1. PbZnF6 (#148): r2SCAN+rVV10 average volume per atom 13.2 Å³/atom; vs measured: volume = 13.86 Å³/atom (diffraction)
2. Cs2La2AsS2 (#166): optB86b-vdW crystallographic density D_x 4.30 g/cm³, energy above the lowest-energy combination of other phases 33 meV atom⁻¹, total DOS at the Fermi energy 0.35 per eV per atom